Computed values

We ran GFN1-xTB (tight binding) on wurtzite BeTe in P63mc (-1.5% biaxial strain in the (0001) plane) and found that its V/N is 20.9 Å³ per atom. We ran PET-OMAD-S+D3(BJ) (machine-learned potential) on Mg2Cd2SeTe3 in Fmm2, no. 42 ((001) in-plane biaxial strain of +2.4%) and found that its V/N is 31.1 Å³ per atom. We ran WC on octalithium stannate in R-3, no. 148 (under 9 GPa pressure) and found that its V/N is 8.3 Å³ per atom. In experiments on Li8SnO6 (R-3) at ambient pressure, the volume is 8.77 Å³/atom (diffraction). We ran PET-MAD-S 1.6 (machine-learned potential) on Ti5C2N3 in I4/mmm, no. 139 and found that its V/N is 9.8 Å³ per atom.